BaMg2Pb2 (P4/nmm): calculated and measured properties

Volume
- calculated, PET-OMat-S (machine-learned potential): 31.36 Å³/atom
- calculated, r2SCAN+rVV10: 30.01 Å³/atom
- calculated, PBEsol: 29.76 Å³/atom
- calculated, PBE: 31.32 Å³/atom
- calculated, r2SCAN: 30.56 Å³/atom
- calculated, SevenNet-0 (machine-learned potential): 31.27 Å³/atom
- experiment: 30.27 Å³/atom (diffraction)

Lattice constant a
- calculated, PBEsol: 4.935 Å
- experiment: 5 Å (CaBe2Ge2 type, X-ray diffraction)

Density
- calculated, PBEsol: 6.699 g/cm³
- calculated, r2SCAN+rVV10: 6.64 g/cm³
- calculated, PBE: 6.37 g/cm³
- calculated, r2SCAN: 6.52 g/cm³
- experiment: 6.5 g/cm³ (CaBe2Ge2 type, measured density)